trigonal Al5RhB6O18 (space group P-3, No. 147) was studied in DFT (r2SCAN), where its V/N equals 8 Å³ per atom.
monoclinic La2Pb6Ca7Ge6Si3O34 (space group Pm, No. 6) was studied in DFT (r2SCAN), where its V/N equals 15 Å³ per atom.
Within r2SCAN+U, T′-CuLa2O4 is found to have a V/N of 14 Å³ per atom. In the lab, CuLa2O4 (Cmce) shows a volume of 13.63 Å³/atom (diffraction).
Within DFT (r2SCAN), rhombohedral TbScSe2 (terbium scandium selenide) (space group R-3m, No. 166) is found to have a V/N of 22 Å³ per atom.
tetragonal Li2MgSnSe4 (lithium magnesium tin selenide) (space group I-4m2, No. 119) was studied in r2SCAN+rVV10, where its V/N equals 21 Å³ per atom.
Within r2SCAN+U, Ti5Sn3O16 (space group P-4m2) is found to have a V/N of 12 Å³ per atom.
Within hybrid DFT (HSE06), tetragonal GaNbO4 (gallium niobium oxide) (space group I4_1md, No. 109) is found to have a V/N of 11 Å³ per atom. In the lab, GaNbO4 (C2) shows a volume of 12.59 Å³/atom (diffraction).
Within DFT (r2SCAN), orthorhombic ZnNH2Cl (space group Pna2_1, No. 33) is found to have a V/N of 13 Å³ per atom.
Within DFT (r2SCAN), trigonal K-Ba-Cu compound KBaCu (space group P-3m1, No. 164) is found to have a V/N of 48 Å³ per atom.
tetragonal HfVSi (hafnium vanadium silicide) (space group P4/nmm, No. 129) was studied in DFT (r2SCAN), where its V/N equals 16 Å³ per atom.
Within DFT (r2SCAN), hexagonal Zr3GeB4 (space group P-6m2, No. 187) is found to have a V/N of 13 Å³ per atom.
Within DFT (r2SCAN), hexagonal Re-Ru-Ir compound Re2RuIr (space group P-6m2, No. 187) is found to have a V/N of 14 Å³ per atom.
orthorhombic Zn2Ge5N8 (space group Pmn2_1, No. 31) was studied in DFT (r2SCAN), where its V/N equals 12 Å³ per atom.
Within r2SCAN+U+rVV10, monoclinic Cu2SiF8 (space group C2/m, No. 12) is found to have a V/N of 12 Å³ per atom.
Zr5Ta2Nb5O5N15 (space group Cm) was studied in DFT (r2SCAN), where its V/N equals 13 Å³ per atom.
orthorhombic AgZn2InS4 (silver zinc indium sulfide) (space group Pmn2_1, No. 31) was studied in DFT (r2SCAN), where its V/N equals 22 Å³ per atom.